DFT results

compound, space group, system, functional, remark, result, measured
tetragonal AlAsO4, "I41/amd, No. 141", -, SevenNet-0 (machine-learned potential), -, formation energy from the elements -1.79 eV/atom, AlAsO4 (P3121): formation enthalpy = -1431.1 kJ/mol (298.15 K)
CdHgMg5S7, R3m, -, PET-OMAD-S+D3(BJ) (machine-learned potential), -, compression modulus 61 GPa, -
trigonal ClCs3F2, "P-3m1, No. 164", -, HSE06, -, calculated smallest direct gap 6.290 eV, -
tetragonal Pt3Ti, "I4/mmm, No. 139", -, r2SCAN, -, softest optical mode frequency at q = 0 (negative if unstable) 101.3 cm^-1, -
monoclinic GeMgO8P2, "C2/m, No. 12", uniaxially strained by +2% along [001], SevenNet-0+D3(BJ) (machine-learned potential), -, E_strained − E_unstrained 1.415 meV/atom; tension-positive uniaxial stress 2.105 GPa, -
orthorhombic K2PtS2, "Immm, No. 71", "biaxial ε_∥ = +2%, (010) plane", PBEsol, -, softest optical mode frequency at q = 0 (negative if unstable) 84.17 cm^-1; average high-frequency dielectric constant 5.633; direction-averaged n(0) 2.373, -
tetragonal CdNa2Se4Si, "I-4, No. 82", -, r2SCAN, -, reciprocal of the direction-averaged inverse hole effective mass 1.078 m_e, -
monoclinic AlGa2NP2, "Cm, No. 8", -, GW (G₀W₀@HSE06), -, calculated band gap 1.69 eV, -
orthorhombic CoHf2N, "Cmcm, No. 63", -, optB86b-vdW, -, density of electronic states g(E) within roughly 0.2 eV on either side of the Fermi level 0.713 states/eV per atom, -
Ni3SnN, Pm-3m, -, PBEsol+DMFT, -, long-time d-shell moment in the paramagnet (maximum over sites) 0.076 Bohr magnetons; largest instantaneous d-electron local moment 1.017 Bohr magnetons; m*/m_band 1.306, -
tetragonal PdTi5, "P4/mmm, No. 123", -, PET-OMAD-S (machine-learned potential), doubtful: it relaxed to a cell whose proportions differ from the given one's by over 8%, softest optical mode frequency at q = 0 (negative if unstable) 100.3 cm^-1, -
orthorhombic ordered AlAs0.4Sb0.6, "Imm2, No. 44", -, r2SCAN, -, volume 26.7 Å^3/atom, -
monoclinic AlB2GaInN5, "Cm, No. 8", "biaxial ε_∥ = -0.8%, (001) plane", r2SCAN, -, calculated band gap 2.32 eV, -
delafossite AgInO2, -, -, HSE06, without LO-TO splitting, highest optical phonon frequency at Γ 616 cm^-1, "highest zone-centre phonon = 614 cm⁻¹ (3-layer polytype, powder, Raman)"
tetragonal CuPb5Y, "P4/mmm, No. 123", -, r2SCAN-L, -, density of electronic states g(E) within roughly 0.2 eV on either side of the Fermi level 0.506 states/eV per atom, -
rhombohedral CsNO3, "R3m, No. 160", -, MACE-MPA-0 (machine-learned potential), -, "elastic stiffness c44 4.38 GPa; Poisson's ratio from the Hill-averaged bulk and shear moduli 0.370; longitudinal wave velocity of the polycrystalline aggregate 2.706 km/s; speed of sound (shear waves, polycrystal) 1.230 km/s; Debye temperature from elastic wave velocities 145.9 K", -